CuPd3 [#47] by PET-OMAD-S (machine-learned potential) => energy of formation -0.04 eV/atom
Zn2Mg2Sr [#12] by LDA => volume 23.3 Å³/atom
AlAuS2 [#166] by PBEsol => elastic Debye temperature 276.0 K
La2SnPbO2 [P4mm] by r2SCAN+rVV10 => volume 23.5 Å³/atom
ZnCdMg2Te4 [#160] by B1WC => calculated smallest direct gap 2.066 eV
SnGe [#44] by GFN1-xTB (tight binding) => volume 28.3 Å³/atom
NbNaS3 [#38] by r2SCAN (remark: without LO-TO splitting) => top optical phonon 451 cm-1
ZnMgO2 [#12], under uniaxial strain of -1% in the [010] direction by HSEsol => calculated smallest direct gap 4.226 eV; vs expt.: ZnMgO2 (alloy, P63mc): band gap = 4.5 eV (film)
MnLaSi2 [#63] by LDA => density of states within about 0.2 eV of the Fermi level 0.507 states/eV per atom, spin polarisation near the Fermi level -18.98 %, largest spin moment on one atom 2.028 μB; vs expt.: ordered moment = 2.07 μB (for Mn, give or take 0.19, at 2 K, by neutron diffraction, on a powder)
Sr4Br3ClI4 [#1] by rVV10 => density 3.877 g/cm³, mean distance to the nearest neighbour 3.090 Å, lattice constant a 7.772 Å, lattice constant b 8.196 Å, lattice constant c 9.264 Å, mean distance from Br to its 3 nearest neighbours 3.065 Å
Cu3La4Ge [#25], +2.4% isotropic strain within the (001) plane by HSE06 => lowest optical phonon at the zone centre (negative if imaginary) 28.07 cm⁻¹
Ag2CdPbTe4 [I-42m] by HSEsol (remark: without LO-TO splitting) => top optical phonon 155 cm-1
PdPtCo2Si2 [#99], uniaxially strained by +2.25% along [110], zero transverse strain by HSE06 => calculated band gap 0.00 eV
BiAlSe [#11] by LDA => volume 28.4 Å³/atom
Na2ThBr3Cl3 [P31m] by r2SCAN+D3(BJ) (remark: doubtful) => hole mass (harmonic mean over directions) 2.457 m_e
Mo2Si3C5 [#160], uniaxially strained by -1.5% along [0001], zero transverse strain by r2SCAN+D3(BJ)+SOC => density of states within about 0.2 eV of the Fermi level 0.301 states/eV per atom
AuGeSb [#156] by optB86b-vdW => energy of formation 0.02 eV/atom
Ag3AuLa2 [#25], under 3 GPa pressure by HSE06 (remark: without LO-TO splitting) => top optical phonon 164 cm-1
SnPdScMg [#216] by PET-OMAD-S (machine-learned potential) => lowest optical phonon at the zone centre (negative if imaginary) 49.96 cm⁻¹
AlIn2YN4 [#25] by PBEsol (remark: doubtful) => static permittivity 12.2
Cd4SeTe3 [P4/mmm] by HSE06 => density of states within about 0.2 eV of the Fermi level 0.242 states/eV per atom
PbGe3O8 [#148] by r2SCAN => energy of formation -1.44 eV/atom
HgPbF6 [R-3], on the lattice of HgSnF6 by PET-MAD-S 1.6 (machine-learned potential) => lowest optical phonon at the zone centre (negative if imaginary) 63.37 cm⁻¹
Mo2ZrHfGe2 [#107] by r2SCAN => energy of formation -0.57 eV/atom
NbTl2CsTe4 [#121] by PBEsol => elastic constant C33 22.98 GPa, elastic constant C44 3.50 GPa, Poisson's ratio (Hill average) 0.341, longitudinal speed of sound in a polycrystal 1.958 km/s, transverse speed of sound in a polycrystal 0.962 km/s, elastic Debye temperature 95.81 K
L12 Pt3Ag [Pm-3m], +1.6% uniaxial strain along [001] by LDA => calculated band gap 0.00 eV
MoVSSe3 [#156] by r2SCAN+D3(BJ) (remark: without LO-TO splitting) => top optical phonon 435 cm-1
Ir4Fe [#87] by LDA (remark: not the ground state) => density of states within about 0.4 eV of the Fermi level 1.118 states/eV per atom, spin polarisation near the Fermi level 1.02 %, largest spin moment on one atom 2.190 μB
B2PSb [#115] by r2SCAN => lowest optical phonon at the zone centre (negative if imaginary) 215.0 cm⁻¹
Mo2Ti3 [#166], biaxially strained by +2% in the (0001) plane, cell otherwise fixed by HSE06 => lowest optical phonon at the zone centre (negative if imaginary) 117.8 cm⁻¹
VWPt2 [Cmmm] by optB86b-vdW => volume 14.7 Å³/atom
HgAsAlSeTe3 [#1] by HSEsol (remark: without LO-TO splitting) => top optical phonon 404 cm-1